Calculated properties

formula  space group  system  functional  result  observed
orthorhombic MgN2Si  Pna21, #33  (100) surface plane, t_film = 13.3 Å  HSE06@PBE  valence band maximum below the vacuum level 5.70 eV  -
FeSi-type MnSi  -  (001) surface plane, t_film = 9.0 Å  PBE  work function 4.27 eV  -
ilmenite-type LiNbO3  R-3  (0001) surface, 14.2 Å film  PBEsol  electron affinity 2.76 eV  LiNbO3 (R3c): electron affinity = 1.5 eV
ordered AuBr0.25Cl0.75  Imm2, #44  -  PBEsol  mean separation ⟨d⟩ between bromine and its 2 closest neighbors 2.402 Å  -
magnesium titanium oxide Mg2Ti3O8  P63mc, #186  neutral Mg-site vacancy (6-fold site), calculated in a cell of 26 atoms  PBEsol  avg. 1NN radial relaxation around the defect (+ outward, − inward) 0.123 Å; greatest distance moved by any host atom 0.170 Å  -
zinc-blende GaP  -  (110) surface plane, t_film = 7.8 Å  HSE06@PBE  valence band maximum below the vacuum level 5.82 eV  ionisation energy = 6.01 eV ((110) face)
ordered MoSe1.5Te0.5  P3m1, #156  neutral Te-on-Se antisite (site 3 of 3), 24-site supercell, all Δμ = 0 relative to the elemental phases  PBE+D3(BJ)  defect formation enthalpy ΔH_f 0.67 eV  -
cobalt nickel hydride CoNi3H4  Pm-3m, #221  -  LDA (VWN)  net spin moment 0.10 Bohr magnetons per atom  -